WHfS<sub>4</sub> (#82) was studied in MACE-MPA-0 (machine-learned potential), where its E<sub>f</sub> equals -0.68 eV per atom.
Experimentally, Cu2Te (phase not stated) has a formation enthalpy of -10 kcal/mol (298 K). Within LDA, Cu<sub>2</sub>Te (#225) is found to have an E<sub>f</sub> of 0.18 eV per atom.
InAlPSb (#156) was studied in PBE, where its E<sub>f</sub> equals -0.15 eV per atom.
Ga<sub>3</sub>AlN<sub>3</sub>Sb (#156) was studied in rev-vdW-DF2, where its E<sub>f</sub> equals -0.58 eV per atom.
Within PBE+U, MgFe<sub>2</sub>Al<sub>2</sub>O<sub>6</sub> (#58) is found to have an E<sub>f</sub> of -2.51 eV per atom.
OsAl2 (Immm) was studied in WC (remark: doubtful: it includes the strain energy of another functional's geometry), where its E<sub>f</sub> equals -0.16 eV per atom.
Within LAK, GaAl7P8 (Pm) (remark: doubtful: it includes the strain energy of another functional's geometry) is found to have an E<sub>f</sub> of -0.73 eV per atom.
In<sub>3</sub>AsSb<sub>2</sub> (#156) was studied in PET-MAD-S 1.6 (machine-learned potential), where its E<sub>f</sub> equals -0.26 eV per atom.
SiTe<sub>3</sub>S (#8) was studied in optB88-vdW (remark: doubtful: it includes the strain energy of another functional's geometry), where its E<sub>f</sub> equals 0.04 eV per atom.
Within PBE, SrFe<sub>9</sub>Ge<sub>4</sub> (#140) is found to have an E<sub>f</sub> of -0.13 eV per atom.
Within optB88-vdW, ScAlN2 (P3m1) is found to have an E<sub>f</sub> of -1.73 eV per atom.
Within rSCAN, MgTiOs<sub>2</sub>C<sub>4</sub> (#99) (remark: doubtful: it includes the strain energy of another functional's geometry) is found to have an E<sub>f</sub> of 0.42 eV per atom.
Within LDA, PbSi<sub>2</sub>Ge<sub>3</sub> (#119) is found to have an E<sub>f</sub> of 0.17 eV per atom.
Within PBEsol, TaNbW<sub>2</sub>Al<sub>12</sub> (#47) is found to have an E<sub>f</sub> of -0.24 eV per atom.
In experiments on CoPt (P4/mmm), the formation enthalpy is -25 kJ/mol (thermochemical compilation). Within PBEsol, CoPt (#221) is found to have an E<sub>f</sub> of 0.13 eV per atom.
PbTiO<sub>2</sub>Te (#107) was studied in PBE (remark: doubtful: it includes the strain energy of another functional's geometry), where its E<sub>f</sub> equals -1.52 eV per atom.
Within PBEsol, SnGe<sub>3</sub>SSe<sub>3</sub> (#160) (remark: doubtful: it includes the strain energy of another functional's geometry) is found to have an E<sub>f</sub> of -0.33 eV per atom.
Sn<sub>3</sub>SSe<sub>2</sub> (#65) was studied in PET-MAD-S 1.6 (machine-learned potential), where its E<sub>f</sub> equals -0.41 eV per atom.
Within PBEsol, GaTaCGe (#156) (remark: doubtful: it includes the strain energy of another functional's geometry) is found to have an E<sub>f</sub> of 0.28 eV per atom.
Within PBE, KBiHf<sub>2</sub>O<sub>6</sub> (#25) is found to have an E<sub>f</sub> of -2.70 eV per atom.
Within r²SCAN+rVV10, Sn<sub>3</sub>Ge<sub>4</sub>Si<sub>3</sub> (#8) (remark: doubtful: it includes the strain energy of another functional's geometry) is found to have an E<sub>f</sub> of 0.08 eV per atom.
Within PET-OMat-S (machine-learned potential), TaWS<sub>2</sub>Se<sub>2</sub> (#187) (remark: doubtful: it includes the strain energy of another functional's geometry) is found to have an E<sub>f</sub> of -0.79 eV per atom.
Ag2ZnSiSe4 (C2) (C2 order) was studied in PBE, where its E<sub>f</sub> equals -0.31 eV per atom.
Within MS2, Ca2CrMoO8 (I-4m2) (remark: doubtful: it includes the strain energy of another functional's geometry) is found to have an E<sub>f</sub> of -2.43 eV per atom.
BAl<sub>3</sub>N<sub>4</sub> (#156) was studied in r2SCAN (remark: doubtful: it includes the strain energy of another functional's geometry), where its E<sub>f</sub> equals -1.36 eV per atom.
Within PBE, NbWMoC<sub>3</sub> (#187) (P-6m2 order with 14% unlike pairs) is found to have an E<sub>f</sub> of -0.20 eV per atom.
Within MACE-MPA-0 (machine-learned potential), MgCdTe<sub>2</sub> (#115) is found to have an E<sub>f</sub> of -0.69 eV per atom.
Ga<sub>2</sub>InN<sub>3</sub> (#139) was studied in PBE, where its E<sub>f</sub> equals 0.19 eV per atom.
Within TPSS, WMoB<sub>4</sub> (#187) (remark: doubtful: it includes the strain energy of another functional's geometry) is found to have an E<sub>f</sub> of -0.40 eV per atom.
Within PET-OMat-S (machine-learned potential), Pt<sub>2</sub>Ni<sub>2</sub>GeSi<sub>3</sub> (#6) is found to have an E<sub>f</sub> of -0.50 eV per atom.
Within PBEsol, YSc<sub>2</sub>InP<sub>4</sub> (#139) is found to have an E<sub>f</sub> of -1.08 eV per atom.
Within PBE, MnFe2Ni (Pmmm) (remark: doubtful) is found to have an E<sub>f</sub> of -0.01 eV per atom.